Simulation summary

| Compound | Symmetry | System | measured | Method | Remark | Calculated band gap [eV] |
|---|---|---|---|---|---|---|
| PbSnMgTe3 | Imm2 | - | - | BLYP | doubtful: the gap is so narrow that the bands may be crossed or inverted | 0.1 |
| Cr2C | No. 140 | on the lattice of Cr2B | - | r2SCAN | - | 0.0 |
| W3MoSe4Te4 | Pm | -3% biaxial strain in the (001) plane | - | r2SCAN+D3(BJ) | - | 0.0 |
| CsRb2ReO4 | No. 121 | - | - | HSE06 | - | 2.9 |
| Sr2IrPt3In4 | No. 115 | on the lattice of Sr2IrPt3Al4 | - | HSE06 | - | 0.0 |
| MnNi7 | Cmmm | on the lattice of MnPd7 | - | r2SCAN | - | 0.0 |
| AgSb2Br12 | No. 2 | +2.4% biaxial strain in the (001) plane, other dimensions held | - | HISS | - | 0.0 |
| ErPdSb | No. 216 | - | band gap = 0.28 eV (polycrystal, Arrhenius slope of high-temperature resistivity) | r2SCAN | - | 0.0 |
| ordered Cd2Ge0.5Si0.5O4 | No. 10 | on the lattice of Cd4SnSiO8 | - | GW (G₀W₀@r2SCAN) | - | 1.7 |
| CH3Cl3Sn | Pnma | +2.4% shear strain between [001] and [010] | - | HSE06+D3(BJ) | - | 5.1 |
| Ti2Zr2O | No. 123 | +1.6% biaxial strain in the (110) plane | - | PBEsol+DMFT | - | 0.0 |
| PbMg5Se4Te2 | No. 156 | - | - | HSE06 | - | 2.0 |
| ordered Hf0.8Zr0.2Ag | No. 123 | - | - | vdW-DF-cx | - | 0.0 |
| LiMgLa2Ir2Si4 | C222 | - | - | r2SCAN | - | 0.0 |
| Cs3Ag2I | No. 123 | +1.5% uniaxial strain along [100] | - | r2SCAN+rVV10 | - | 0.5 |
| HfGeO4 | No. 119 | on the lattice of TiGeO4 | - | evGW0@r2SCAN | - | 6.7 |